| formula | symmetry | theory | volume per atom [Å3/atom] | experiment |
|---|---|---|---|---|
| Li₂PaNpO₆ | R3̄ | r²SCAN | 12.9 | - |
| Sc6MnBi2 | P-62m | r²SCAN | 23.8 | - |
| Ti₂Pd₂GaAl | P6̄m2 | r²SCAN | 15.3 | - |
| BaLaCuTeSe₂ | Cmcm | r2SCAN+rVV10 | 30.3 | - |
| Co₃Ir₅ | Cmmm | r²SCAN | 13.2 | - |
| Bi₄SnS₇ | Cm | r2SCAN+rVV10 | 25.2 | - |
| V₆MnNi | Pm3̄ | r²SCAN | 12.7 | - |
| ordered Ba₀.₃₇₅Sr₀.₆₂₅ | Cmmm | r²SCAN | 60.6 | - |
| Ta₄GeC₂Sb | P6̄m2 | r²SCAN | 14.9 | - |
| Zr2TiS4 | C2/m | r²SCAN | 19.4 | - |
| Ce₃IrI₃ | I4₁32 | r2SCAN+rVV10 | 34.2 | - |
| Cs₂Cd₂S₃ | C2/m | r2SCAN+rVV10 | 30.8 | - |
| caesium tungstate (Cs₂WO₄) | Pnma | r²SCAN | 23.5 | - |
| Ti₆Fe₅Ga | Immm | r²SCAN | 13.9 | - |
| CsTl₂BiF₆ | P2₁/c | r²SCAN | 22.6 | - |
| C₆H₈Cl₄N₄Pd | P2₁/c | r2SCAN+rVV10 | 11.8 | volume 12.05 Å³/atom (293 K, diffraction) |
| Ca₂RhAu | P4/mmm | r²SCAN | 21.5 | - |
| C14H12N2O3S | P-1 | r2SCAN+rVV10 | 9.4 | - |
| Sr₂Sc₂O₅ | P4/mmm | r²SCAN | 14.4 | - |
| K₃SrMg₂Cl₉ | P3̄m1 | r2SCAN+rVV10 | 27.5 | - |
| Rb4AsH | C2/c | r2SCAN+rVV10 | 41.5 | - |
| Ti₂BiAs | P6₃/mmc | r²SCAN | 19.9 | - |
| SrCuSi | P6₃/mmc | r²SCAN | 22.6 | - |
| Cs2NaSbS4 | Fddd | r2SCAN+rVV10 | 34.2 | - |
| CaCmV2O6 | Pc | r2SCAN+U | 11.2 | - |
| La₃Fe₂Sn₇ | Cmmm | r²SCAN | 25.6 | - |
| Pt2B | Fddd | r²SCAN | 13.1 | - |
| Sr₂Ca₂Pd₃ | C2/m | r²SCAN | 27.0 | - |
| Mg₄PdZn₂ | R3̄m | r²SCAN | 18.5 | - |
| TaVCr4 | F-43m | r²SCAN | 13.0 | - |
| Tl₂Pu₂Cl₇ | Cmmm | r2SCAN+U | 30.9 | - |
| Sc₆Zr₃In | P2₁/m | r²SCAN | 23.7 | - |